Calculated properties

## GdN (Fm-3m), (001) surface, 12.2 Å film
DFT-LDA results
average nearest-neighbor distance: 2.353 Å
slab thickness between the outermost nuclei: 9.671 Å
smallest interatomic separation: 2.311 Å

## diamond (carbon), (111) surface, hydrogen-terminated film, 16.5 Å thick
r2SCAN meta-GGA results
distance between the slab's top and bottom atomic planes, not counting H: 14.86 Å
smallest separation between two non-hydrogen atoms: 1.533 Å

## fergusonite lanthanum orthoniobate (010) surface, 17.1 Å slab
DFT (PBE) results
theoretical band-gap energy: 3.46 eV
experiment: LaNbO4 (C2/c): optical gap 4.35 eV (from a fit that allows for excitons, at an unstated temperature, by diffuse reflectance, on a powder)

## calcium pernitride (#139)
DFT (PBE) results
unit-cell edge length a: 3.614 Å
c-axis lattice parameter: 5.965 Å
density: 2.903 g/cc
average nearest-neighbor distance: 1.622 Å
smallest interatomic separation: 1.256 Å
experiment: a = 3.575, c = 5.984 Å (298 K, powder X-ray diffraction)

## Sb4SeS5, sheet
PBE+D3 results
remark: doubtful: the cell and its end members may not have kept one structure
mixing enthalpy ΔH_mix with respect to Sb2S3 and Sb2Se3 in the same 2D structure: -0.877 meV per atom

## W3TeSe5, two-dimensional crystal
r2SCAN meta-GGA results
theoretical band-gap energy: 1.56 eV

## Al6AsP2Sb3 (#8)
DFT (PBEsol) results
CBM effective mass: 0.14 m_0

## hafnium disilicide, (110)-cut slab, ~11 Å thick
r²SCAN+D3(BJ)-ATM+SOC results
density of states within about 0.2 eV of the Fermi energy: 0.326 states/eV per atom

## ThGaSi (thorium gallium silicide) (#119), neutral antisite Si on the Ga sublattice (Si_Ga), 30-atom supercell, elemental reference states
PET-MAD-S 1.6 (machine-learned potential) results
E_f: 0.16 eV

## Ti2Zr2NbHfN6 (#6), vanadium incorporated on the Zr sublattice (site 1 of 2), 1 of 4 replaced
DFT (PBEsol) results
remark: doubtful
cell spin magnetic moment: 0.796 μ_B
maximum spin magnetic moment on a single atom: 0.709 μ_B

## Sc2Al intermetallic (#194)
r2SCAN meta-GGA results
unit-cell edge length a: 4.892 Å
c-axis lattice parameter: 6.167 Å
experiment: a = 4.888, c = 6.166 Å (Ni2In type, powder, X-ray diffraction)

## C14 Os2Y
DFT-LDA results
density of states within about 0.4 eV of the Fermi energy: 0.933 states/eV per atom

## InAl2SbAs2 (Imm2), (100) surface, 6.3 Å film
HSE06 hybrid DFT results
E_vac − E_VBM: 5.36 eV

## Mn3Ir intermetallic, (0001)-cut slab, roughly 8 Å in thickness, outermost Mn sites occupied by Al
r2SCAN meta-GGA results
electron work function: 4.72 eV

## AlInPAs (#156), Si incorporated on the Al sublattice (Si_Al) (site 1 of 3), 1 of 9 replaced
PET-OMAD-S+D3(BJ) (machine-learned potential) results
substitution energy E_sub: 0.94 eV

## TiMoN (titanium molybdenum nitride) (#109)
MACE-MPA-0 (machine-learned potential) results
compression modulus: 235 GPa

## InGaAsSb (P3m1)
DFT (PBE) results
density of states within about 0.4 eV of the Fermi energy: 0.100 states/eV per atom

## HfTi3Si4 (Pm), neutral Si vacancy (site 4 of 4), 32-atom cell, from the pure elements
optB88-vdW results
remark: doubtful: it includes the strain energy of another functional's geometry
E_f: 2.36 eV

## AgCuAl intermetallic (#44), (100) surface, 4.5 Å slab
DFT-LDA results
remark: doubtful
density of states within about 0.2 eV of the Fermi energy: 0.386 states/eV per atom

## Ca4HfZr3Te12 (calcium hafnium zirconium telluride) (#2)
PET-MAD-S 1.6 (machine-learned potential) results
formation energy per atom: -1.30 eV per atom

## InGa2AlO6 (indium gallium aluminum oxide) (#146)
PBEsol+D3(BJ) results
remark: doubtful: it includes the strain energy of another functional's geometry
energy of mixing ΔE_mix (reference states: In3AlO6 and Ga3AlO6, both in space group R3): 17.74 meV per atom

## In4N3Cl3 (010) surface (#8), 7.6 Å slab
r²SCAN+rVV10 results
theoretical band-gap energy: 0.45 eV

## thortveitite-type indium digermanate (110) surface, 16.0 Å slab
DFT (PBE) results
E_vac − E_VBM: 7.36 eV

## alpha-elemental iron (111) surface, 8.2 Å slab
DFT (PBE) results
electron work function: 3.86 eV
experiment: work function 4.81 eV ((111) face)